Simulation summary

HSE06@PBE gives Y$_2$TaNbO$_8$ [P$\bar{4}$m2] (-0.5% equibiaxial strain in (100)) a calculated minimum direct energy gap of 4.320 eV.

PBE+U predicts that MgCr$_3$Fe$_2$O$_8$ [Cm] has a unit-cell parameter a of 10.36 angstrom, a b-axis lattice constant of 6.060 angstrom, a c-axis lattice parameter of 6.062 angstrom and a lattice parameter β (conventional cell) of 125.6 degrees.

DFT (PBE) gives CsPbClI$_2$ [Pmmm] a crystal density of 4.587 g/cm³, a mean nearest-neighbour (NN) spacing of 3.282 angstrom, a unit-cell parameter a of 4.700 angstrom, a b-axis lattice constant of 5.647 angstrom, a c-axis lattice parameter of 8.584 angstrom and a Pb-site bond length averaged over the 2 nearest neighbours of 2.824 angstrom.

DFT (PBEsol) predicts that KNaS [Pnma] has a volume per atom of 24.5 A^3/atom.

DFT-LDA predicts that Li$_3$Cd [Fm$\bar{3}$m] has a B$_0$ of 28 GPa.

WC gives NiZnInSb [P3m1] (+1.5% biaxial strain in the (0001) plane, other dimensions held) a DOS near E$_F$ (about ±0.2 eV) of 0.410 states/eV per atom and a mean Fermi speed of 7.442 10⁵ m/s.

r2SCAN meta-GGA predicts that CuBiSCl$_2$ [Cmcm] (-3% uniaxial strain parallel to [010]) has a calculated electronic band gap of 0.69 eV. As measured, unstrained CuBiSCl2 (orthorhombic Cmcm) has a band gap of 1.25 eV (powder, UV-vis-NIR diffuse reflectance).

r2SCAN meta-GGA gives VMoN$_2$ [R$\bar{3}$m] a DOS near E$_F$ (about ±0.2 eV) of 0.795 states/eV per atom and a mean Fermi speed of 3.985 10⁵ m/s.

DFT (PBE) gives WRuCo6 [P-6m2] a DOS near E$_F$ (about ±0.2 eV) of 1.059 states/eV per atom, a spin polarization around the Fermi energy of 15.74 % and a max. atomic spin moment m$_s$ of 0.839 μB.

DFT (PBEsol) gives Ba$_2$CdTeS$_6$ [I4/m] (under 1.5 GPa pressure) a relative change in volume ΔV/V$_0$ of -2.924 %.

DFT (PBE) gives SrHfRu6Si4 [P6/mmm] (remark: doubtful: it includes the strain energy of another functional's geometry) a ΔE$_f$ of -0.42 eV per atom.

RPBE+D3 predicts that GeSiN$_2$O [Cm] has a calculated minimum direct energy gap of 3.533 eV.

DFT (PBE) predicts that Na$_2$TaNbO$_6$ [P4/m] (+3% equibiaxial strain in (001)) (remark: doubtful) has a hole effective mass (harmonic mean over directions) of 1.694 mₑ.

DFT (PBEsol) gives Pb$_4$Se$_3$Te [R$\bar{3}$m] (remark: doubtful) a m$_e$* of 0.11 mₑ.

GLLB-SC gives PbSiS4 [I-4] a hole effective mass (harmonic mean over directions) of 0.724 mₑ.

MS2 gives Sr2HfPbO6 [C2/m] a ΔE$_f$ of -2.73 eV per atom.

PET-OMat-S (machine-learned potential) gives HfMnP [P4/nmm] a ΔE$_f$ of -1.04 eV per atom.

DFT (PBEsol) predicts that NaMg$_4$LaP$_4$ [P2/m] has a calculated electronic band gap of 0.92 eV.

DFT (PBE) predicts that YbScSi$_2$ [Amm2] (+1.5% equibiaxial strain in (100)) (remark: doubtful) has a DOS near E$_F$ (about ±0.2 eV) of 0.583 states/eV per atom, a mean Fermi speed of 3.460 10⁵ m/s and a strain energy E$_s$ of 4.281 meV atom⁻¹.

DFT (PBE) gives EuRu2GaAs [I4mm] (+0.75% biaxial strain in the (001) plane) a relative change in the (001) interplanar spacing of -0.761 %.

r2SCAN meta-GGA gives GaAlO$_3$ [R$\bar{3}$c] a calculated electronic band gap of 3.72 eV. In experiments on GaAlO3 (alloy, R-3c), the band gap is 6.45 eV (film, XPS energy-loss onset).

PW91 predicts that calcium metaniobate (CaNb$_2$O$_6$) [P4$_2$/mnm] ((001) plane strained biaxially by -3.6%, remaining dimensions unchanged) has a hole effective mass (harmonic mean over directions) of 2.190 mₑ.

DFT-LDA predicts that hexagonal silver oxide (+4.5% equibiaxial strain in (0001)) has a lowest zone-center optical phonon frequency (negative if imaginary) of 144.5 1/cm.

DFT (PBEsol) gives InGa$_5$As$_6$ [P31m] a volume per atom of 23.5 A^3/atom.